Li2TaSbO6 [#83]
functional: DFT (PBE)
G_H: 98.75 GPa
polycrystalline Young's modulus (Hill): 243.4 GPa
elastic stiffness coefficient c11: 245.0 GPa
elastic stiffness coefficient c12: 120.5 GPa
elastic stiffness coefficient c13: 51.38 GPa

Pt3NiSi4 [Cmc21]
functional: SevenNet-0 (machine-learned potential)
G_H: 33.44 GPa
polycrystalline Young's modulus (Hill): 94.03 GPa

Pb2HfTiO6 [#225]
functional: SevenNet-l3i5 (machine-learned potential)
G_H: 58.47 GPa
polycrystalline Young's modulus (Hill): 157.2 GPa
elastic stiffness coefficient c11: 291.6 GPa
elastic stiffness coefficient c12: 105.9 GPa
elastic stiffness coefficient c44: 42.52 GPa

Mg2SnSiO6 [#146]
functional: rigid-ion Morse (force field)
G_H: 74.30 GPa
polycrystalline Young's modulus (Hill): 193.5 GPa
elastic stiffness coefficient c11: 328.6 GPa
elastic stiffness coefficient c12: 140.4 GPa
elastic stiffness coefficient c13: 76.68 GPa
elastic stiffness coefficient c33: 252.6 GPa

RuNiAl2 [#123]
functional: SevenNet-l3i5 (machine-learned potential)
G_H: 41.29 GPa
polycrystalline Young's modulus (Hill): 114.8 GPa
elastic stiffness coefficient c11: 256.4 GPa
elastic stiffness coefficient c12: 140.7 GPa
elastic stiffness coefficient c13: 140.0 GPa
elastic stiffness coefficient c33: 210.9 GPa

BaAl2HfO6 [#123]
functional: MACE-MPA-0 (machine-learned potential)
G_H: 89.83 GPa
polycrystalline Young's modulus (Hill): 231.0 GPa
elastic stiffness coefficient c11: 274.2 GPa
elastic stiffness coefficient c12: 174.1 GPa
elastic stiffness coefficient c13: 106.7 GPa
elastic stiffness coefficient c33: 298.4 GPa

cubic perovskite MgSnO3
functional: optB88-vdW
G_H: 73.25 GPa
polycrystalline Young's modulus (Hill): 187.6 GPa
elastic stiffness coefficient c11: 276.4 GPa
elastic stiffness coefficient c12: 75.61 GPa
elastic stiffness coefficient c44: 59.18 GPa

InAl2Sb3 [#156]
functional: MACE-MPA-0 (machine-learned potential)
G_H: 21.52 GPa
polycrystalline Young's modulus (Hill): 55.91 GPa
elastic stiffness coefficient c11: 79.30 GPa
elastic stiffness coefficient c12: 31.21 GPa
elastic stiffness coefficient c13: 27.20 GPa
elastic stiffness coefficient c33: 88.22 GPa

WMnFe4 [#186]
functional: SevenNet-0 (machine-learned potential)
G_H: 72.33 GPa
polycrystalline Young's modulus (Hill): 192.7 GPa
elastic stiffness coefficient c11: 305.0 GPa
elastic stiffness coefficient c12: 140.5 GPa
elastic stiffness coefficient c13: 130.5 GPa
elastic stiffness coefficient c33: 304.1 GPa

cubic SrTiO3 [Pm-3m]
functional: DFT (PBEsol)
G_H: 116.8 GPa
polycrystalline Young's modulus (Hill): 289.7 GPa
elastic stiffness coefficient c11: 349.8 GPa
elastic stiffness coefficient c12: 104.0 GPa
elastic stiffness coefficient c44: 112.9 GPa
observed: shear modulus 117 GPa (perovskite, isotropic aggregate), Young's modulus 267 GPa, C11 316 GPa (cubic, single crystal, 298 K, adiabatic), C12 105 GPa (cubic), C44 121.5 GPa (cubic, single crystal, 298 K)

Ge4SeS3 [#221]
functional: DFT (PBEsol)
G_H: 53.08 GPa
polycrystalline Young's modulus (Hill): 127.6 GPa
elastic stiffness coefficient c11: 199.2 GPa
elastic stiffness coefficient c12: 7.60 GPa
elastic stiffness coefficient c44: 34.96 GPa
ν_H: 0.202

2H-SiGe
functional: r2SCAN meta-GGA
G_H: 63.88 GPa
polycrystalline Young's modulus (Hill): 153.2 GPa
ΔE (vs. P3m1 phase): 0.07 meV/atom
ν_H: 0.199
Vickers hardness predicted by an empirical model: 9.646 GPa

HfWTi3C5 [#160]
functional: PET-OMAD-S (machine-learned potential)
G_H: 169.1 GPa
polycrystalline Young's modulus (Hill): 416.5 GPa
elastic stiffness coefficient c11: 477.7 GPa
elastic stiffness coefficient c12: 135.7 GPa
elastic stiffness coefficient c13: 162.7 GPa
elastic stiffness coefficient c33: 445.8 GPa

trigonal Te
functional: DFT (PBE)
G_H: 14.80 GPa
polycrystalline Young's modulus (Hill): 35.90 GPa
elastic stiffness coefficient c11: 28.91 GPa
elastic stiffness coefficient c12: 6.88 GPa
elastic stiffness coefficient c13: 19.92 GPa
observed: shear modulus 16.7 GPa (polycrystal, 298 K), Young's modulus 41 GPa, C11 32.7 GPa (trigonal, single crystal, constant electric field), C12 9 GPa (single crystal, 293 K, ultrasonic), C13 25.7 GPa (trigonal, single crystal, 298 K)

Sc3Al2InN6 [#157]
functional: PET-OMat-S (machine-learned potential)
G_H: 61.31 GPa
polycrystalline Young's modulus (Hill): 161.3 GPa
elastic stiffness coefficient c11: 246.0 GPa
elastic stiffness coefficient c12: 114.8 GPa
elastic stiffness coefficient c13: 111.6 GPa
elastic stiffness coefficient c33: 168.5 GPa

Se [#148]
functional: r2SCAN+D3(BJ)
G_H: 9.51 GPa
polycrystalline Young's modulus (Hill): 23.40 GPa
ΔE (vs. P3221 phase): 24.72 meV/atom
ν_H: 0.230
observed: Se (amorphous): shear modulus 3.76 GPa (ultrasonic sound velocity), Young's modulus 10 GPa, Poisson's ratio 0.331 (298 K)

rock-salt LaN [#225]
functional: DFT (PBE)
G_H: 66.89 GPa
polycrystalline Young's modulus (Hill): 169.6 GPa
elastic stiffness coefficient c11: 202.6 GPa
elastic stiffness coefficient c12: 81.50 GPa
elastic stiffness coefficient c44: 71.49 GPa
ν_H: 0.268

Al2NP [#46]
functional: PET-OMat-S (machine-learned potential)
G_H: 61.20 GPa
polycrystalline Young's modulus (Hill): 155.1 GPa
highest Γ-point phonon frequency of the simulation cell: 626.8 cm-1
ΔE relative to the R3m configuration: -27.95 meV/atom
ν_H: 0.267
Vickers hardness predicted by an empirical model: 9.241 GPa

Al2In2BiAs2Sb [Pmm2]
functional: PET-OMAD-S (machine-learned potential)
G_H: 21.99 GPa
polycrystalline Young's modulus (Hill): 57.46 GPa

KAgSiF6 [#216]
functional: PET-MAD-S 1.6 (machine-learned potential)
G_H: 11.67 GPa
polycrystalline Young's modulus (Hill): 32.52 GPa
elastic stiffness coefficient c11: 81.32 GPa
elastic stiffness coefficient c12: 35.42 GPa
elastic stiffness coefficient c44: 7.16 GPa
ν_H: 0.393

Ba7CaZr8O24 [#221]
functional: rigid-ion Morse (force field)
G_H: 102.0 GPa
polycrystalline Young's modulus (Hill): 257.7 GPa
elastic stiffness coefficient c11: 378.2 GPa
elastic stiffness coefficient c12: 82.44 GPa
elastic stiffness coefficient c44: 79.28 GPa

B1 CrN
functional: DFT-LDA
remark: not the ground state; doubtful
G_H: 116.9 GPa
polycrystalline Young's modulus (Hill): 313.3 GPa
elastic stiffness coefficient c11: 624.3 GPa
elastic stiffness coefficient c12: 178.7 GPa
elastic stiffness coefficient c44: 73.55 GPa
ν_H: 0.340
observed: Young's modulus 400 GPa (298 K); CrN (Fm-3m): C11 540 GPa (film, X-ray diffraction strain analysis of a polycrystalline coating), Poisson's ratio 0.22 (film)

RuNiSi2 [#31]
functional: MACE-MPA-0 (machine-learned potential)
G_H: 98.24 GPa
polycrystalline Young's modulus (Hill): 251.5 GPa
ν_H: 0.280
polycrystalline P-wave velocity: 6.844 km s⁻¹
polycrystalline shear wave velocity: 3.784 km s⁻¹
Debye characteristic temperature from elastic data: 532.9 K

double perovskite Cs2AgInBr6 [Fm-3m]
functional: r2SCAN meta-GGA
G_H: 11.01 GPa
polycrystalline Young's modulus (Hill): 29.00 GPa
elastic stiffness coefficient c11: 41.89 GPa
elastic stiffness coefficient c12: 18.73 GPa
elastic stiffness coefficient c44: 10.64 GPa